First-principles data

We ran a learned potential, on a structure that the potential relaxed and DFT didn't on Mg2Pd5P2 [P4/mmm] and found that its volume by a learned potential, on a structure that it relaxed and DFT didn't is 15.04 Å³ per atom, its formation energy by a learned potential, on a structure that it relaxed and DFT didn't is -0.680 eV per atom and its energy above rivals by a learned potential, on a structure that it relaxed and DFT didn't is -4 meV per atom.

When Cu2Fe2WS5 [P2/c] is calculated with a learned potential, on a structure that the potential relaxed and DFT didn't, the volume by a learned potential, on a structure that it relaxed and DFT didn't is 18.37 Å³ per atom, the formation energy by a learned potential, on a structure that it relaxed and DFT didn't is -0.368 eV per atom and the energy above rivals by a learned potential, on a structure that it relaxed and DFT didn't is 174 meV per atom.

When CuGa3O5 [P2_1] is calculated with a learned potential, on a structure that the potential relaxed and DFT didn't, the volume by a learned potential, on a structure that it relaxed and DFT didn't is 10.73 Å³ per atom, the formation energy by a learned potential, on a structure that it relaxed and DFT didn't is -1.953 eV per atom and the energy above rivals by a learned potential, on a structure that it relaxed and DFT didn't is 49 meV per atom.

When Ca3PdSn [Pm-3m] is calculated with a learned potential, on a structure that the potential relaxed and DFT didn't, the volume by a learned potential, on a structure that it relaxed and DFT didn't is 31.66 Å³ per atom, the formation energy by a learned potential, on a structure that it relaxed and DFT didn't is -0.397 eV per atom and the energy above rivals by a learned potential, on a structure that it relaxed and DFT didn't is 294 meV per atom.

We ran a learned potential, on a structure that the potential relaxed and DFT didn't on Hf2WMo2Tc2Zn [P4/mmm] and found that its volume by a learned potential, on a structure that it relaxed and DFT didn't is 16.38 Å³ per atom, its formation energy by a learned potential, on a structure that it relaxed and DFT didn't is -0.161 eV per atom and its energy above rivals by a learned potential, on a structure that it relaxed and DFT didn't is 100 meV per atom.

We ran a learned potential, on a structure that the potential relaxed and DFT didn't on FeScSe3 [Fddd] and found that its volume by a learned potential, on a structure that it relaxed and DFT didn't is 22.21 Å³ per atom, its formation energy by a learned potential, on a structure that it relaxed and DFT didn't is -1.057 eV per atom and its energy above rivals by a learned potential, on a structure that it relaxed and DFT didn't is 110 meV per atom.

We ran a learned potential, on a structure that the potential relaxed and DFT didn't on MgSi3P2 [I-4m2] and found that its volume by a learned potential, on a structure that it relaxed and DFT didn't is 20.43 Å³ per atom, its formation energy by a learned potential, on a structure that it relaxed and DFT didn't is -0.258 eV per atom and its energy above rivals by a learned potential, on a structure that it relaxed and DFT didn't is 83 meV per atom.

We ran a learned potential, on a structure that the potential relaxed and DFT didn't on ScNi2Al2Si [Cmmm] and found that its volume by a learned potential, on a structure that it relaxed and DFT didn't is 14.43 Å³ per atom, its formation energy by a learned potential, on a structure that it relaxed and DFT didn't is -0.643 eV per atom and its energy above rivals by a learned potential, on a structure that it relaxed and DFT didn't is 94 meV per atom.

When TiFeAl4 [P4/mmm] is calculated with a learned potential, on a structure that the potential relaxed and DFT didn't, the volume by a learned potential, on a structure that it relaxed and DFT didn't is 14.41 Å³ per atom, the formation energy by a learned potential, on a structure that it relaxed and DFT didn't is -0.320 eV per atom and the energy above rivals by a learned potential, on a structure that it relaxed and DFT didn't is 46 meV per atom.

When Cu3Re4O36H36 [P-1] is calculated with a learned potential, on a structure that the potential relaxed and DFT didn't, the volume by a learned potential, on a structure that it relaxed and DFT didn't is 10.48 Å³ per atom, the formation energy by a learned potential, on a structure that it relaxed and DFT didn't is -1.153 eV per atom and the energy above rivals by a learned potential, on a structure that it relaxed and DFT didn't is 42 meV per atom.

We ran a learned potential, on a structure that the potential relaxed and DFT didn't on Ni3PdSb3 [Pnma] and found that its volume by a learned potential, on a structure that it relaxed and DFT didn't is 16.86 Å³ per atom, its formation energy by a learned potential, on a structure that it relaxed and DFT didn't is -0.260 eV per atom and its energy above rivals by a learned potential, on a structure that it relaxed and DFT didn't is 110 meV per atom.

When TiBe3P2 [C2/m] is calculated with a learned potential, on a structure that the potential relaxed and DFT didn't, the volume by a learned potential, on a structure that it relaxed and DFT didn't is 11.68 Å³ per atom, the formation energy by a learned potential, on a structure that it relaxed and DFT didn't is -0.214 eV per atom and the energy above rivals by a learned potential, on a structure that it relaxed and DFT didn't is 342 meV per atom.

When Nb2WC3 [P6_3/mmc] is calculated with a learned potential, on a structure that the potential relaxed and DFT didn't, the volume by a learned potential, on a structure that it relaxed and DFT didn't is 10.73 Å³ per atom, the formation energy by a learned potential, on a structure that it relaxed and DFT didn't is -0.431 eV per atom and the energy above rivals by a learned potential, on a structure that it relaxed and DFT didn't is 93 meV per atom.

When Nb6Si [Pmmn] is calculated with a learned potential, on a structure that the potential relaxed and DFT didn't, the volume by a learned potential, on a structure that it relaxed and DFT didn't is 17.84 Å³ per atom, the formation energy by a learned potential, on a structure that it relaxed and DFT didn't is 0.003 eV per atom and the energy above rivals by a learned potential, on a structure that it relaxed and DFT didn't is 277 meV per atom.

When CaMgC [Pnma] is calculated with a learned potential, on a structure that the potential relaxed and DFT didn't, the volume by a learned potential, on a structure that it relaxed and DFT didn't is 15.44 Å³ per atom, the formation energy by a learned potential, on a structure that it relaxed and DFT didn't is 0.200 eV per atom and the energy above rivals by a learned potential, on a structure that it relaxed and DFT didn't is 372 meV per atom.

We ran a learned potential, on a structure that the potential relaxed and DFT didn't on CaAl2SiC3 [Pnma] and found that its volume by a learned potential, on a structure that it relaxed and DFT didn't is 12.13 Å³ per atom, its formation energy by a learned potential, on a structure that it relaxed and DFT didn't is -0.227 eV per atom and its energy above rivals by a learned potential, on a structure that it relaxed and DFT didn't is 146 meV per atom.

When Cu2Be3Te2 [P-3m1] is calculated with a learned potential, on a structure that the potential relaxed and DFT didn't, the volume by a learned potential, on a structure that it relaxed and DFT didn't is 16.32 Å³ per atom, the formation energy by a learned potential, on a structure that it relaxed and DFT didn't is 0.016 eV per atom and the energy above rivals by a learned potential, on a structure that it relaxed and DFT didn't is 347 meV per atom.

When Hf2CdB3 [P-3m1] is calculated with a learned potential, on a structure that the potential relaxed and DFT didn't, the volume by a learned potential, on a structure that it relaxed and DFT didn't is 12.71 Å³ per atom, the formation energy by a learned potential, on a structure that it relaxed and DFT didn't is -0.817 eV per atom and the energy above rivals by a learned potential, on a structure that it relaxed and DFT didn't is 8 meV per atom.

We ran a learned potential, on a structure that the potential relaxed and DFT didn't on AuSbO3 [P-1] and found that its volume by a learned potential, on a structure that it relaxed and DFT didn't is 12.56 Å³ per atom, its formation energy by a learned potential, on a structure that it relaxed and DFT didn't is -0.903 eV per atom and its energy above rivals by a learned potential, on a structure that it relaxed and DFT didn't is 166 meV per atom.

We ran a learned potential, on a structure that the potential relaxed and DFT didn't on MnHfTi2N3 [P4/nmm] and found that its volume by a learned potential, on a structure that it relaxed and DFT didn't is 10.55 Å³ per atom, its formation energy by a learned potential, on a structure that it relaxed and DFT didn't is -1.503 eV per atom and its energy above rivals by a learned potential, on a structure that it relaxed and DFT didn't is 68 meV per atom.

When P3N5 [P21/c] is calculated with a learned potential, on a structure that the potential relaxed and DFT didn't, the volume by a learned potential, on a structure that it relaxed and DFT didn't is 10.70 Å³ per atom, the formation energy by a learned potential, on a structure that it relaxed and DFT didn't is -0.301 eV per atom and the energy above rivals by a learned potential, on a structure that it relaxed and DFT didn't is 16 meV per atom. When P3N5 (Imm2) is measured, the volume is 9.25 Å³/atom (diffraction). When P3N5 (phase not stated) is measured, the formation enthalpy is -71.4 kcal/mol (relative to white phosphorus).

We ran a learned potential, on a structure that the potential relaxed and DFT didn't on Hf3P2S3 [P2_1/m] and found that its volume by a learned potential, on a structure that it relaxed and DFT didn't is 20.25 Å³ per atom, its formation energy by a learned potential, on a structure that it relaxed and DFT didn't is -1.485 eV per atom and its energy above rivals by a learned potential, on a structure that it relaxed and DFT didn't is 100 meV per atom.

When AgAlTi2O6 [Immm] is calculated with a learned potential, on a structure that the potential relaxed and DFT didn't, the volume by a learned potential, on a structure that it relaxed and DFT didn't is 13.47 Å³ per atom, the formation energy by a learned potential, on a structure that it relaxed and DFT didn't is -2.798 eV per atom and the energy above rivals by a learned potential, on a structure that it relaxed and DFT didn't is 66 meV per atom.

When InAl2BS6 [P31] is calculated with a learned potential, on a structure that the potential relaxed and DFT didn't, the volume by a learned potential, on a structure that it relaxed and DFT didn't is 19.67 Å³ per atom, the formation energy by a learned potential, on a structure that it relaxed and DFT didn't is -0.944 eV per atom and the energy above rivals by a learned potential, on a structure that it relaxed and DFT didn't is 34 meV per atom.